{"formula": "YAlO3", "sg": "Pnma", "xc": "evGW0@r²SCAN", "calculated largest energy gap near the Fermi level [eV]": 8.288, "calculated energy of the lowest unoccupied state relative to the highest occupied state [eV]": 8.288}
{"formula": "Ga5NPAs3", "sg": "Imm2", "xc": "hybrid DFT (HSE06)", "calculated largest energy gap near the Fermi level [eV]": 0.872, "calculated energy of the lowest unoccupied state relative to the highest occupied state [eV]": 0.872}
{"formula": "alpha-NiMoO4", "sg": "C2/m", "case": "N substituting for O (site 3 of 5), 6.25% N", "xc": "hybrid DFT (HSE06)", "remark": "doubtful", "calculated largest energy gap near the Fermi level [eV]": 1.611, "experiment": "undoped NiMoO4 (C2/m): band gap = 2.2 eV"}
{"formula": "CuSr2O2Cl", "sg": "R-3m", "xc": "hybrid DFT (HSE06)", "calculated largest energy gap near the Fermi level [eV]": 4.087, "calculated energy of the lowest unoccupied state relative to the highest occupied state [eV]": 4.087}
{"formula": "Ta2PTe7I2", "sg": "P1", "case": "two solute atoms near each other", "xc": "HSE06+D3(BJ)", "calculated largest energy gap near the Fermi level [eV]": 0.619, "calculated energy of the lowest unoccupied state relative to the highest occupied state [eV]": 0.619}
{"formula": "AlIn6P7", "sg": "Cm", "xc": "DFT (r2SCAN)", "calculated largest energy gap near the Fermi level [eV]": 1.307, "calculated energy of the lowest unoccupied state relative to the highest occupied state [eV]": 1.307}
{"formula": "ordered CsMg0.5Cd0.5P", "sg": "P-4m2", "case": "Cs_i^{0}, cell size N_atoms = 24", "xc": "hybrid DFT (HSE06)", "calculated largest energy gap near the Fermi level [eV]": 1.681, "calculated energy of the lowest unoccupied state relative to the highest occupied state [eV]": 0.000}
{"formula": "Ge9Si7", "sg": "Cm", "xc": "hybrid DFT (HSE06)", "calculated largest energy gap near the Fermi level [eV]": 1.029, "calculated energy of the lowest unoccupied state relative to the highest occupied state [eV]": 1.029}
{"formula": "AlGa2In4As7", "sg": "Cm", "xc": "r²SCAN0", "calculated largest energy gap near the Fermi level [eV]": 1.431, "calculated energy of the lowest unoccupied state relative to the highest occupied state [eV]": 1.431}
{"formula": "lutetium oxysulfide (Lu2O2S)", "sg": "P-3m1", "xc": "hybrid DFT (HSE06)", "calculated largest energy gap near the Fermi level [eV]": 4.146, "calculated energy of the lowest unoccupied state relative to the highest occupied state [eV]": 4.146, "experiment": "optical gap = 4.48 eV (at an unstated temperature, by diffuse reflectance, on a powder)"}
{"formula": "ordered Mg0.4Cd0.2Zn0.4S", "sg": "I-4m2", "case": "Sb_S (next to 2 Cd and 2 Mg), 1/25 substitution", "xc": "HISS", "calculated largest energy gap near the Fermi level [eV]": 1.470, "calculated energy of the lowest unoccupied state relative to the highest occupied state [eV]": 1.460, "M_tot per cell [μ_B]": 1, "highest spin moment of any atom [μ_B]": 0.329}
{"formula": "monoclinic N4Sc2SnZn", "sg": "Pm", "case": "boron on the zinc site, 1 in 4", "xc": "hybrid DFT (HSE06)", "calculated largest energy gap near the Fermi level [eV]": 1.736, "calculated energy of the lowest unoccupied state relative to the highest occupied state [eV]": 0.000}
{"formula": "SnGe2Si3N8", "sg": "R3m", "case": "neutral Ge-on-Si antisite, 28-atom cell", "xc": "hybrid DFT (HSE06)", "calculated largest energy gap near the Fermi level [eV]": 3.815, "calculated energy of the lowest unoccupied state relative to the highest occupied state [eV]": 3.815}
{"formula": "chalcopyrite cadmium germanium arsenide", "xc": "hybrid DFT (HSE06)", "calculated largest energy gap near the Fermi level [eV]": 0.476, "calculated energy of the lowest unoccupied state relative to the highest occupied state [eV]": 0.476, "experiment": "band gap = 0.53 eV (0 K)"}
{"formula": "calcium squarate (CaC4O4)", "sg": "I41/amd", "case": "V_C^{0} (3-fold site), cell size N_atoms = 36", "xc": "DSH", "calculated largest energy gap near the Fermi level [eV]": 5.929, "calculated energy of the lowest unoccupied state relative to the highest occupied state [eV]": 5.929, "M_tot per cell [μ_B]": 2, "highest spin moment of any atom [μ_B]": 0.890}
{"formula": "chalcopyrite silver indium sulfide", "xc": "DSH", "calculated largest energy gap near the Fermi level [eV]": 1.958, "calculated energy of the lowest unoccupied state relative to the highest occupied state [eV]": 1.958, "experiment": "band gap = 1.9 eV (chalcopyrite, 298 K, low-temperature form)"}
{"formula": "In5GaSe3S3", "sg": "P1", "xc": "HSE06+D3(BJ)", "calculated largest energy gap near the Fermi level [eV]": 1.453, "calculated energy of the lowest unoccupied state relative to the highest occupied state [eV]": 1.453}
{"formula": "ordered In0.125Ga0.875P0.75As0.25", "sg": "Cm", "case": "Al_Ga (site 4 of 7), 14.3% Al doping", "xc": "DFT (r2SCAN)", "calculated largest energy gap near the Fermi level [eV]": 1.634, "calculated energy of the lowest unoccupied state relative to the highest occupied state [eV]": 1.634}
{"formula": "wolframite-type MgMoO4", "sg": "P2/c", "xc": "DSH", "calculated largest energy gap near the Fermi level [eV]": 5.213, "calculated energy of the lowest unoccupied state relative to the highest occupied state [eV]": 5.213, "experiment": "MgMoO4 (C2/m): optical gap = 4.97 eV (the energy at which the edge's Urbach tails converge, from 100 to 500 K, by optical absorption, on a single crystal)"}
{"formula": "ordered In0.25Ga0.25Al0.5P", "sg": "P2221", "xc": "DFT (r2SCAN)", "calculated largest energy gap near the Fermi level [eV]": 1.811, "calculated energy of the lowest unoccupied state relative to the highest occupied state [eV]": 1.811}
{"formula": "tantalum pentoxide (Ta2O5)", "sg": "Pmmn", "xc": "evGW0@r²SCAN", "calculated largest energy gap near the Fermi level [eV]": 4.169, "calculated energy of the lowest unoccupied state relative to the highest occupied state [eV]": 4.169, "experiment": "Ta2O5 (phase not stated): band gap = 4.2 eV (300 K)"}
{"formula": "LiNaSiH6", "sg": "P312", "xc": "DFT (r2SCAN)", "calculated largest energy gap near the Fermi level [eV]": 2.842, "calculated energy of the lowest unoccupied state relative to the highest occupied state [eV]": 2.842}
{"formula": "LiNbO3-type magnesium titanate", "case": "Mn_Ti, 12.5% Mn doping", "xc": "DD-RSH-CAM", "calculated largest energy gap near the Fermi level [eV]": 5.024, "calculated energy of the lowest unoccupied state relative to the highest occupied state [eV]": 5.024, "M_tot per cell [μ_B]": 3, "highest spin moment of any atom [μ_B]": 2.993, "experiment": "undoped MgTiO3 (geikielite, R-3): band gap = 3.7 eV"}
{"formula": "Cs2GeSe3", "sg": "C2/m", "case": "I_Se (site 1 of 3), 1/18 substitution", "xc": "hybrid DFT (HSE06)", "calculated largest energy gap near the Fermi level [eV]": 1.503, "calculated energy of the lowest unoccupied state relative to the highest occupied state [eV]": 0.687, "M_tot per cell [μ_B]": 1, "highest spin moment of any atom [μ_B]": 0.123}
{"formula": "β-HgS", "sg": "F-43m", "case": "Zn substituting for Hg, 6.25% Zn", "xc": "r²SCAN0", "remark": "doubtful: differences from other cells or methods may come from unequal k-meshes, smearings or other settings", "calculated largest energy gap near the Fermi level [eV]": 1.339, "calculated energy of the lowest unoccupied state relative to the highest occupied state [eV]": 1.339, "experiment": "HgS (F-43m): optical gap = 0.54 eV (film, absorption edge from transmission and reflection)"}
{"formula": "InGaZnO4", "sg": "R3m", "xc": "DD-RSH-CAM", "calculated largest energy gap near the Fermi level [eV]": 4.241, "calculated energy of the lowest unoccupied state relative to the highest occupied state [eV]": 4.241, "experiment": "InGaZnO4 (R-3m): band gap = 3.5 eV (single crystal)"}
{"formula": "SrCaU2O8", "sg": "P2/m", "case": "Cl substituting for O (site 2 of 4), 1 in 16", "xc": "hybrid DFT (HSE06)", "calculated largest energy gap near the Fermi level [eV]": 1.896, "calculated energy of the lowest unoccupied state relative to the highest occupied state [eV]": 1.054, "M_tot per cell [μ_B]": 1, "highest spin moment of any atom [μ_B]": 0.759}
{"formula": "Cd3AsI3", "sg": "Pm", "case": "Zn_Cd (site 3 of 3), 1/12 substitution", "xc": "DD-r²SCANH", "calculated largest energy gap near the Fermi level [eV]": 2.442, "calculated energy of the lowest unoccupied state relative to the highest occupied state [eV]": 2.442}
{"formula": "Sn3Ge4Si5", "sg": "Pm", "xc": "r²SCANh", "calculated largest energy gap near the Fermi level [eV]": 0.492, "calculated energy of the lowest unoccupied state relative to the highest occupied state [eV]": 0.492}
{"formula": "NaBTiO4", "sg": "I-4", "case": "In substituting for B, 1 in 5", "xc": "vdW-DF3-opt2", "calculated largest energy gap near the Fermi level [eV]": 3.711, "calculated energy of the lowest unoccupied state relative to the highest occupied state [eV]": 3.711}
{"formula": "TiBrI2", "sg": "Amm2", "case": "Pb_Ti, 1/8 substitution", "xc": "r²SCAN+D3(BJ)", "calculated largest energy gap near the Fermi level [eV]": 0.411, "calculated energy of the lowest unoccupied state relative to the highest occupied state [eV]": 0.411}
{"formula": "BaSr5TiO8", "sg": "P4/mmm", "case": "middle pair", "xc": "DFT-PBEsol", "calculated largest energy gap near the Fermi level [eV]": 2.779, "calculated energy of the lowest unoccupied state relative to the highest occupied state [eV]": 2.779}